wurtzite AlSb in P63mc; LDA; volume 28.4 Å³/atom; vs experiment: AlSb (F-43m): volume = 28.86 Å³/atom (diffraction)
Ruddlesden-Popper Sr₃Fe₂O₆, +2.4% biaxial strain in the (110) plane, other dimensions held; rigid-ion Morse (force field); energy relative to the unstrained cell 12.45 meV/atom; mean in-plane stress, positive in tension 5.617 GPa
hcp palladium in P6₃/mmc, hexagonal; r2SCAN (remark: doubtful: the average over energy may be far from the value at the Fermi level itself, and can even change the other way); density of states within about 0.2 eV of the Fermi level 2.200 states/eV per atom
Y₂MnFeO₆ in P2₁/c, monoclinic; PBE+U; formation energy -2.95 eV/atom
GaAlBN₃ in P3m1, trigonal; PBE; hole mass (harmonic mean over directions) 0.630 m_e
BaS2 in C2/c, +2% biaxial strain in the (001) plane; PBEsol; static dielectric constant 10.2
CdZnTe2 in P3m1, +1.6% biaxial strain in the (0001) plane, other dimensions held; HSE06@PBE; theoretical smallest direct gap 1.574 eV
SnGe₃Si₂N₈ in Pm, monoclinic; PBE; mean electron effective mass 0.30 m_e
Ta₂W₂C₃N in Fmm2, orthorhombic; r2SCAN; theoretical band gap 0.00 eV
tantalum iridium tetratelluride, free-standing 2D crystal, +0.5% biaxial strain in its plane; PBEsol; energy relative to the unstrained cell 0.545 meV/atom; mean in-plane stress, positive in tension 0.484 N/m
KWN₂F in P4/mmm, tetragonal; PBEsol; volume 13.0 Å³/atom
MgHgS₂ in R3m, rhombohedral, -2.4% uniaxial strain along [11-20]; PBE+D3; theoretical band gap 0.87 eV
WSeTe, free-standing 2D crystal, -0.5% biaxial strain in its plane; HSE06 (remark: doubtful); electron affinity 3.69 eV
Ge₂Bi₂Te₅ in Cm, monoclinic, +1.6% biaxial strain in the (001) plane; PET-OMat-S (machine-learned potential); volume 35.0 Å³/atom
BiPN₂F₂, free-standing 2D crystal; PBE+D3; electron affinity 2.77 eV
nevskite (bismuth monoselenide); r2SCAN+D4; bulk modulus 36 GPa